DFT results

Formula; Space group; Case; Method; Remark; Result; lab value
stannite-type Cu2HgSnTe4; -; +1.2% [001] uniaxial strain; r²SCAN; -; calculated bandgap 0.00 eV; -
VCoSi; R-3m; -; r²SCAN; -; "G_H 93.53 GPa; E_Hill 241.7 GPa; elastic constant C11 304.3 GPa; elastic constant C12 142.3 GPa; elastic constant C13 134.9 GPa"; -
Cu2HgGeSeTe3; Cm; -1.2% (001) biaxial strain; r²SCAN; -; atomic volume 27.0 Å³/atom; -
orthorhombic In2W3O12; -; +1.5% (001) biaxial strain; PET-OMAD-S (machine-learned potential); -; "energy relative to the unstrained structure 1.477 meV/atom; mean in-plane stress σ_∥ (positive = tensile) 0.848 GPa"; -
Pb2SnHg2Te5; R3m; -; r²SCAN; -; density of states within about 0.2 eV of the Fermi energy 0.216 states/eV per atom; -
CrSCl; Pmmn; +0.5% (001) biaxial strain; rev-vdW-DF2; -; atomic volume 19.9 Å³/atom; -
Co3Pt3Cu; Cm; shear strain of +6.75% between the [001] and [010] directions; HSE06; doubtful: the run may have ended in a false, metastable or unconverged electronic or spin state; magnetization M 0.99 μ_B/atom; -
V4NiGaC2; P-6m2; -; PBEsol; -; atomic volume 11.1 Å³/atom; -
Ge3Si3C8; R3m; -; MACE-MPA-0 (machine-learned potential); -; "elastic constant C44 107.7 GPa; isotropic Poisson ratio (VRH) 0.260; theoretical Vickers hardness (H_v, empirical model) 17.18 GPa; longitudinal wave velocity of the polycrystalline aggregate 8.909 km/s; polycrystalline shear wave velocity 5.078 km/s; θ_D from the mean sound velocity 762.4 K"; -
UGe3; Pm-3m; -; PBEsol+SOC; -; density of states within about 0.2 eV of the Fermi energy 1.201 states/eV per atom; -
MnCo3Fe2Ni2; P-4m2; at the lattice parameters of MnCo3Pt2Ni2; r²SCAN; -; magnetization M 2.06 μ_B/atom; -
SrCoNiP2; C2; -; SCAN+rVV10; -; "density of states within about 0.4 eV of the Fermi energy 0.548 states/eV per atom; near-E_F spin polarization 4.33 %; largest local magnetic moment (spin contribution) 1.149 μ_B"; -
BaTi2O5; Pnma; +0.8% [010] uniaxial strain; HSE06; -; calculated bandgap 4.43 eV; BaTi2O5 (C2): optical gap = 3.4 eV (roughly, at an unstated temperature, from the optical absorption edge, on a single crystal)
Pt6Mn5Fe; C2/m; -; PBEsol; doubtful; "density of states within about 0.4 eV of the Fermi energy 0.975 states/eV per atom; near-E_F spin polarization -4.86 %; largest local magnetic moment (spin contribution) 3.440 μ_B"; -
3R-CuAlO2; -; -1% [0001] uniaxial strain; HSE06; -; calculated bandgap 3.59 eV; -
TiPt7; I4/mmm; -0.5% (001) biaxial strain; EAM (force field); -; "energy relative to the unstrained structure 0.474 meV/atom; mean in-plane stress σ_∥ (positive = tensile) -1.014 GPa"; -
Ga2Al4P3Sb3; P-4m2; -; HSE06; -; atomic volume 24.5 Å³/atom; -
InGa3Al4N8; P3m1; under 3 GPa pressure; GLLB-SC; -; m_h* (harmonic average over directions) 0.827 m₀; -
C4Br4S3; P-1; at 1 GPa; HSE06+D3; -; atomic volume 22.4 Å³/atom; -
Ta2MnRu3; P4/mmm; -; PET-OMat-S (machine-learned potential); -; "elastic constant C44 88.82 GPa; isotropic Poisson ratio (VRH) 0.320; longitudinal wave velocity of the polycrystalline aggregate 5.072 km/s; polycrystalline shear wave velocity 2.612 km/s; θ_D from the mean sound velocity 349.9 K"; -
MnPdP; Pmmn; parallel spin configuration; r²SCAN; -; largest local magnetic moment (spin contribution) 2.110 μ_B; -
CuZn2GaTe4; I-42m; -; M06-2X; -; calculated bandgap 4.28 eV; -
GaNbF8; Cmmm; -; GW (G0W0 from HSE06); -; calculated bandgap 8.15 eV; -
BeAs2; P21/c; under 5 GPa pressure; HSE06; -; calculated bandgap 1.35 eV; -